Crystal  Symmetry  Functional  Polycrystalline shear modulus in the Voigt-Reuss-Hill approximation [GPa]  VRH-averaged elastic modulus E [GPa]  Total energy with respect to the face-centered cubic phase [meV/atom]  ν (Hill average)  Aggregate compressional wave velocity VP [km/s]  Shear sound speed (polycrystalline) [km/s]  lab value
alpha-titanium  P6₃/mmc, no. 194  GFN1-xTB (tight binding)  55.96  149.7  12.30  0.337  7.238  3.585  shear modulus = 43.8 GPa (293 K), Young's modulus = 110 GPa (hcp), Poisson's ratio = 0.34 (hcp), longitudinal speed of sound = 6070 m/s (298 K), transverse speed of sound = 3.125 km/s (polycrystal, 295 K)